Calculated properties

DFT (PBEsol) predicts that Ta3MoIr8Co4 in Cm has a density of states within about 0.4 eV of the Fermi energy of 0.630 states/eV per atom and a mixing enthalpy with respect to Ama2 TaIr2Co and Ama2 MoIr2Co of -6.225 meV/atom.
DFT (r2SCAN) predicts that a (0001)-oriented surface of Cu3Sn in P63/mmc (film 4.2 angstroms in thickness) has a calculated bandgap of 0.00 eV. In experiments on bulk Cu3Sn (Cmcm), the band gap is 0 eV (metallic, no gap).
vdW-DF-cx predicts that substitutional In on the W site (InW) in TaWS2Se2 in P3m1 (substitution level 1/4) (remark: doubtful: it includes the strain energy of another functional's geometry) has a substitutional energy of 3.91 eV.
DFT (r2SCAN) gives a (11-20)-oriented surface of RhCo2Al4 in R-3m (film 10.2 angstroms in thickness) a density of states within about 0.2 eV of the Fermi energy of 0.663 states/eV per atom.